DFT results

When vacancy-ordered double perovskite Cs2PtCl6 (Fm-3m, no. 225) (at 3 GPa) is calculated with GGA-PBEsol, the a is 9.670 Å, the crystallographic density Dx is 4.948 g/cm3, the average nearest-neighbor distance ⟨dNN⟩ is 2.562 Å, the minimum distance from Pt to its nearest neighbors is 2.316 Å, the distance from Pt to its farthest first-shell neighbor is 2.316 Å and the volumetric strain is -14.31 %. Experiment gives Cs2PtCl6 (Fm-3m) at ambient pressure a density of 4.197 g/cm³. Experiment gives Cs2PtCl6 (cubic, Fm-3m) at ambient pressure a = 10.19 Å (powder X-ray diffraction). We ran r²SCAN on La3CuGe3 (Imm2, no. 44) ((001) plane strained biaxially by -2%) and found that its a is 4.107 Å, its lattice constant b is 4.379 Å, its cell parameter along the c axis is 18.92 Å, its crystallographic density Dx is 6.813 g/cm3, its average nearest-neighbor distance ⟨dNN⟩ is 2.734 Å and its minimum distance from Ge to its nearest neighbors is 2.371 Å. When ordered CdS0.125Se0.875 (P3m1, no. 156) is calculated with r²SCAN, the a is 4.318 Å, the cell parameter along the c axis is 28.16 Å, the crystallographic density Dx is 5.421 g/cm3 and the average nearest-neighbor distance ⟨dNN⟩ is 2.633 Å. When CoPd7 (I4/mmm, no. 139) is calculated with r²SCAN, the a is 3.862 Å, the cell parameter along the c axis is 15.67 Å, the crystallographic density Dx is 11.43 g/cm3 and the average nearest-neighbor distance ⟨dNN⟩ is 2.712 Å. We ran HSE on SrLa2S2F4 (I4/mmm) and found that its a is 4.054 Å, its cell parameter along the c axis is 19.79 Å, its crystallographic density Dx is 5.162 g/cm3, its average nearest-neighbor distance ⟨dNN⟩ is 2.609 Å, its minimum distance from S to its nearest neighbors is 2.916 Å and its distance from S to its farthest first-shell neighbor is 3.185 Å. When Mg2OS (Pmmn, no. 59) ((001) plane strained biaxially by +1.6%) is calculated with r²SCAN, the a is 3.575 Å, the lattice constant b is 4.050 Å, the cell parameter along the c axis is 7.779 Å, the crystallographic density Dx is 2.850 g/cm3, the average nearest-neighbor distance ⟨dNN⟩ is 2.150 Å and the minimum distance from S to its nearest neighbors is 2.519 Å. When Sr6S5Se (C2/m) (+2.25% biaxial strain in the (001) plane) is calculated with HSE, the a is 7.609 Å, the lattice constant b is 13.18 Å, the cell parameter along the c axis is 7.346 Å, the crystallographic density Dx is 3.675 g/cm3, the average nearest-neighbor distance ⟨dNN⟩ is 3.035 Å and the minimum distance from Se to its nearest neighbors is 3.111 Å. When NiAs-type ScTe (P63/mmc, no. 194) is calculated with r²SCAN, the a is 4.160 Å, the cell parameter along the c axis is 6.864 Å, the crystallographic density Dx is 5.572 g/cm3, the average nearest-neighbor distance ⟨dNN⟩ is 2.952 Å and the minimum Sc–neighbor distance d_min is 2.952 Å. Measurements on it find a = 4.12, c = 6.748 Å (NiAs type) and a density of 5.65 g/cm³ (hexagonal, 298 K). When Cu3TaS3Te (R3m) is calculated with r²SCAN, the a is 8.072 Å, the cell parameter along the c axis is 9.370 Å, the crystallographic density Dx is 5.610 g/cm3, the average nearest-neighbor distance ⟨dNN⟩ is 2.355 Å and the average nearest-neighbor distance around S (CN = 4) is 2.340 Å. When InN (F-43m, no. 216) is calculated with GGA-PBEsol, the a is 4.987 Å, the crystallographic density Dx is 6.900 g/cm3, the average nearest-neighbor distance ⟨dNN⟩ is 2.159 Å and the average nearest-neighbor distance around N (CN = 4) is 2.159 Å. As measured, it has a = 4.98 Å (3C, 298 K) and a density of 6.97 g/cm³ (cubic, X-ray). When Li2ZnGeSe4 (Pc) is calculated with GGA-PBEsol, the a is 6.545 Å, the lattice constant b is 6.845 Å, the cell parameter along the c axis is 10.49 Å, the crystallographic density Dx is 4.216 g/cm3, the average nearest-neighbor distance ⟨dNN⟩ is 2.408 Å and the angle β between the conventional lattice vectors a and c is 128.4 deg. As measured, it has a = 6.551, b = 6.859 Å (single crystal, 296 K, single-crystal X-ray diffraction, on the paper's own axes) and a density of 4.193 g/cm³ (monoclinic, calculated from X-ray cell). When Y2ScInN4 (I4/mmm, no. 139) (at 3 GPa) is calculated with r²SCAN, the a is 4.727 Å, the cell parameter along the c axis is 9.489 Å, the crystallographic density Dx is 6.166 g/cm3, the average nearest-neighbor distance ⟨dNN⟩ is 2.317 Å, the minimum distance from N to its nearest neighbors is 2.237 Å and the distance from N to its farthest first-shell neighbor is 2.508 Å. When Ba2N2F (C2/c) is calculated with r²SCAN, the a is 13.91 Å, the lattice constant b is 4.179 Å, the cell parameter along the c axis is 7.036 Å, the crystallographic density Dx is 5.391 g/cm3, the average nearest-neighbor distance ⟨dNN⟩ is 2.085 Å and the angle β between the conventional lattice vectors a and c is 104.3 deg. We ran r²SCAN on GeS2 (I-42d) (+2.4% uniaxial strain along [110]) and found that its a is 5.738 Å, its cell parameter along the c axis is 8.897 Å, its crystallographic density Dx is 3.101 g/cm3, its average nearest-neighbor distance ⟨dNN⟩ is 2.227 Å, its minimum distance from Ge to its nearest neighbors is 2.227 Å and its distance from Ge to its farthest first-shell neighbor is 2.228 Å. Measurements on unstrained GeS2 (II, I-42d) find a = 5.48, c = 9.14 Å. Measurements on unstrained GeS2 (orthorhombic, Fdd2) find a density of 2.94 g/cm³ (287 K). We ran HSE06+D3 on BrCl (Cmcm, no. 63) and found that its a is 6.970 Å, its lattice constant b is 4.920 Å, its cell parameter along the c axis is 7.642 Å, its crystallographic density Dx is 2.923 g/cm3, its average nearest-neighbor distance ⟨dNN⟩ is 2.372 Å and its minimum distance from Cl to its nearest neighbors is 2.372 Å. We ran HSE on Li2GeSSe2 (Cmc21, no. 36) and found that its a is 12.38 Å, its lattice constant b is 7.046 Å, its cell parameter along the c axis is 6.246 Å, its crystallographic density Dx is 3.373 g/cm3 and its average nearest-neighbor distance ⟨dNN⟩ is 2.367 Å. We ran r²SCAN on Y2O2Se (P-3m1, no. 164) and found that its a is 3.832 Å, its cell parameter along the c axis is 6.804 Å, its crystallographic density Dx is 5.541 g/cm3 and its average nearest-neighbor distance ⟨dNN⟩ is 2.413 Å. When HgP2 (Pna21) (-0.75% uniaxial strain along [001]) is calculated with r²SCAN, the a is 9.888 Å, the lattice constant b is 5.459 Å, the cell parameter along the c axis is 5.113 Å, the crystallographic density Dx is 6.318 g/cm3, the average nearest-neighbor distance ⟨dNN⟩ is 2.285 Å and the minimum distance from P to its nearest neighbors is 2.175 Å. We ran r²SCAN on NaCl-type BaO (at 4 GPa) and found that its a is 5.457 Å, its crystallographic density Dx is 6.266 g/cm3, its average nearest-neighbor distance ⟨dNN⟩ is 2.729 Å, its minimum distance from Ba to its nearest neighbors is 2.729 Å, its distance from Ba to its farthest first-shell neighbor is 2.729 Å and its volumetric strain is -4.614 %. In the lab, BaO (Fm-3m) at ambient pressure shows a density of 5.992 g/cm³. In the lab, BaO (sodium chloride structure, Fm-3m) at ambient pressure shows a = 5.52 Å (298 K). When InGa2Al3As6 (Pmm2, no. 25) is calculated with r²SCAN, the a is 4.060 Å, the lattice constant b is 12.19 Å, the cell parameter along the c axis is 5.746 Å, the crystallographic density Dx is 4.582 g/cm3 and the average nearest-neighbor distance ⟨dNN⟩ is 2.468 Å. When SiC (P3m1, no. 156) (+3% [11-20] uniaxial strain) is calculated with HSE, the a is 3.082 Å, the cell parameter along the c axis is 12.54 Å, the crystallographic density Dx is 3.172 g/cm3, the average nearest-neighbor distance ⟨dNN⟩ is 1.884 Å, the minimum distance from C to its nearest neighbors is 1.883 Å and the distance from C to its farthest first-shell neighbor is 1.908 Å. When unstrained SiC (4H, P63mc) is measured, the density is 3.21 g/cm³. We ran HSE on Ga2SSe2 (Imm2, no. 44) and found that its a is 3.847 Å, its lattice constant b is 11.43 Å, its cell parameter along the c axis is 5.607 Å, its crystallographic density Dx is 4.440 g/cm3, its average nearest-neighbor distance ⟨dNN⟩ is 2.307 Å and its average nearest-neighbor distance around Ga (CN = 4) is 2.394 Å. We ran r²SCAN on AuCu2PSe4 (I-42m, no. 121) and found that its a is 5.710 Å, its cell parameter along the c axis is 10.60 Å, its crystallographic density Dx is 6.448 g/cm3, its average nearest-neighbor distance ⟨dNN⟩ is 2.350 Å and its average nearest-neighbor distance around Cu (CN = 4) is 2.397 Å. When PbNb2O6 (C2/m) (-1.5% biaxial strain in the (001) plane) is calculated with HSE, the a is 9.858 Å, the lattice constant b is 3.796 Å, the cell parameter along the c axis is 7.643 Å, the crystallographic density Dx is 6.168 g/cm3, the average nearest-neighbor distance ⟨dNN⟩ is 1.929 Å and the minimum distance from Pb to its nearest neighbors is 2.540 Å. Experimentally, unstrained PbNb2O6 (phase not stated) has a density of 6.6 g/cm³ (298 K). We ran r²SCAN on Ti2NbSi2 (P4/mbm, no. 127) (+3% [110] uniaxial strain) and found that its a is 6.783 Å, its cell parameter along the c axis is 3.381 Å, its crystallographic density Dx is 5.230 g/cm3, its average nearest-neighbor distance ⟨dNN⟩ is 2.520 Å, its minimum distance from Nb to its nearest neighbors is 2.653 Å and its distance from Nb to its farthest first-shell neighbor is 2.705 Å. We ran r²SCAN on Sc2RuNi (P4/mmm) (at 20 GPa) and found that its a is 3.081 Å, its cell parameter along the c axis is 5.971 Å, its crystallographic density Dx is 7.314 g/cm3, its average nearest-neighbor distance ⟨dNN⟩ is 2.638 Å, its minimum distance from Ni to its nearest neighbors is 2.634 Å and its distance from Ni to its farthest first-shell neighbor is 2.634 Å. We ran r²SCAN on ordered Hf0.5Zr0.5N (P63/mmc, no. 194) and found that its a is 3.192 Å, its cell parameter along the c axis is 10.77 Å, its crystallographic density Dx is 10.40 g/cm3, its average nearest-neighbor distance ⟨dNN⟩ is 2.253 Å and its minimum Zr–neighbor distance d_min is 2.347 Å. When ordered Ga0.5Al0.5P (P-4m2, no. 115) is calculated with GGA-PBEsol, the a is 3.858 Å, the cell parameter along the c axis is 5.452 Å, the crystallographic density Dx is 3.246 g/cm3, the average nearest-neighbor distance ⟨dNN⟩ is 2.361 Å, the minimum distance from Al to its nearest neighbors is 2.363 Å and the distance from Al to its farthest first-shell neighbor is 2.363 Å. When In2Ga2S3Se (R3m, no. 160) ((0001) plane strained biaxially by -1%) is calculated with r2SCAN+D3(BJ), the a is 3.736 Å, the cell parameter along the c axis is 48.44 Å, the crystallographic density Dx is 4.629 g/cm3, the average nearest-neighbor distance ⟨dNN⟩ is 2.449 Å, the minimum distance from In to its nearest neighbors is 2.490 Å and the distance from In to its farthest first-shell neighbor is 2.784 Å. When Sr2OTe (P4/nmm) is calculated with r²SCAN, the a is 4.790 Å, the cell parameter along the c axis is 9.544 Å and the average Sr-site bond length (first coordination sphere) is 2.490 Å. We ran r²SCAN on NiZnAs (F-43m) and found that its a is 5.617 Å, its crystallographic density Dx is 7.456 g/cm3, its average nearest-neighbor distance ⟨dNN⟩ is 2.432 Å and its average nearest-neighbor distance around Ni (CN = 8) is 2.432 Å. When MgGeN2 (R3m, no. 160) (+1% [0001] uniaxial strain) is calculated with r²SCAN, the a is 3.194 Å, the cell parameter along the c axis is 16.31 Å, the crystallographic density Dx is 4.319 g/cm3, the average nearest-neighbor distance ⟨dNN⟩ is 1.877 Å, the minimum distance from Ge to its nearest neighbors is 1.760 Å and the distance from Ge to its farthest first-shell neighbor is 1.760 Å. Measurements on unstrained MgGeN2 (Pna21) find a density of 4.41 g/cm³ (X-ray density, X-ray powder diffraction).